Computed values

Formula & Space group & Method & Remark & Magnetic moment per atom [μB/atom] & lab value \\
\hline
rhombohedral TbOBr & R-3m, #166 & r²SCAN+rVV10 & 4f moments left out & 0.0 & - \\
orthorhombic MgNa2GeO4 & Pmn21, #31 & DFT-r2SCAN & - & 0.0 & - \\
monoclinic AuLiI2 & C2/c, #15 & r²SCAN+rVV10 & - & 0.0 & - \\
orthorhombic HgRb2Te2 & Ibam, #72 & DFT-r2SCAN & - & 0.0 & - \\
rhombohedral CsSbSe2 & R-3m, #166 & r²SCAN+rVV10 & - & 0.0 & - \\
D03 Fe3Ge & - & DFT-PBE & - & 1.4 & saturation moment per atom = 1.323 μB (saturation magnetisation) \\
PbFCl-type YSF & - & r²SCAN+rVV10 & - & 0.0 & - \\
orthorhombic ZnSrNa2Sb2 & Pmn21, #31 & DFT-r2SCAN & - & 0.0 & - \\